First-principles data

alpha-Cr<sub>2</sub>O<sub>3</sub> | HSEsol | ε<sub>∞</sub>: 5.37; vs measured: electronic permittivity 6.5 (from n squared)
tetragonal Na<sub>2</sub>Ti<sub>2</sub>Sb<sub>2</sub>O (I4/mmm, no. 139) | r2SCAN | cell volume per atom: 20 Å³/atom; vs measured: volume 20.40 Å³/atom (diffraction)
cubic PbF<sub>2</sub> | r2SCAN+D4 | a-axis lattice constant: 5.946 angstrom; vs measured: a = 5.954 Å (fluorite or antifluorite type)
orthorhombic perovskite SmScO<sub>3</sub> | RPBE | enthalpy of formation: -3.3 eV per atom